Calculated properties

LuCuMgAs2 (P3m1)
functional: r²SCAN
V/N: 19.9 A^3/atom

monoclinic HfO2 (P21/c)
functional: PET-MAD-S 1.6 (machine-learned potential)
V/N: 11.6 A^3/atom
lab value: volume = 11.53 Å³/atom (diffraction)

SrAgIn (P-62m)
functional: PET-MAD-S 1.6 (machine-learned potential)
V/N: 27.2 A^3/atom

Zn5Cu (P4/mmm)
functional: MACE-MPA-0 (machine-learned potential)
V/N: 14.2 A^3/atom

ordered NbSn1.5Ge0.5 (Fdd2), uniaxial strain ∥ [001]: +1.2%
functional: PBEsol
V/N: 20.9 A^3/atom

ScTi2MnO6 (R3)
functional: SevenNet-l3i5 (machine-learned potential)
V/N: 11.1 A^3/atom

BaSc2Te4O12 (P-1), uniaxial strain ∥ [100]: -1.2%
functional: PET-OMat-S (machine-learned potential)
V/N: 17.6 A^3/atom

TaTiIr10 (Pmmm)
functional: SevenNet-0 (machine-learned potential)
V/N: 14.8 A^3/atom

Sn3Ge2Si (P3m1), +1.5% biaxial strain in the (0001) plane
functional: GFN1-xTB (tight binding)
V/N: 28.8 A^3/atom

Mg2Zr2Mn (I4/mmm)
functional: PBEsol
V/N: 19.9 A^3/atom

CaAsO3 (R-3)
functional: r2SCAN+D3(BJ)
V/N: 11.4 A^3/atom

Ge2N2O (Cmc21)
functional: MACE-MPA-0+D3(BJ) (machine-learned potential)
V/N: 13.8 A^3/atom
lab value: volume = 13.68 Å³/atom (diffraction)

YCoIn5 (P4/mmm)
functional: PET-OMat-S (machine-learned potential)
V/N: 22.6 A^3/atom

CrMn2Ir3 (Amm2)
functional: r²SCAN
remark: doubtful: a missing or small moment may come from starting with too little spin, or none
V/N: 12.6 A^3/atom

cadmium pyrotantalate (C2/m)
functional: PBEsol
V/N: 15.5 A^3/atom
lab value: Cd2Ta2O7 (Fd-3m): volume = 12.71 Å³/atom (diffraction)

BaPdS2O (Cmcm)
functional: PBEsol
V/N: 19.5 A^3/atom

Fe2Pd3Ni3 (Pmmm), -2% biaxial strain in the (001) plane
functional: PBEsol
V/N: 12.2 A^3/atom

Ni5Au2Sb (I4/mmm)
functional: HSE06
remark: doubtful: it relaxed to a cell whose proportions differ from the given one's by over 8%
V/N: 13.2 A^3/atom

AuPb (P6_3/mmc)
functional: WC
V/N: 24.9 A^3/atom

Mg2Cd2S3Se (P4/mmm)
functional: MACE-MPA-0 (machine-learned potential)
V/N: 20.3 A^3/atom

HfCuF6 (P-3)
functional: PBEsol
V/N: 13.8 A^3/atom

Ir3Te4 (R-3m), -0.8% biaxial strain parallel to (11-20)
functional: r²SCAN
V/N: 23.6 A^3/atom

CdZrSi2O7 (C2)
functional: MACE-MPA-0 (machine-learned potential)
V/N: 12.8 A^3/atom

Ca2MgHgAs4 (I-4m2)
functional: MACE-MPA-0 (machine-learned potential)
V/N: 23.0 A^3/atom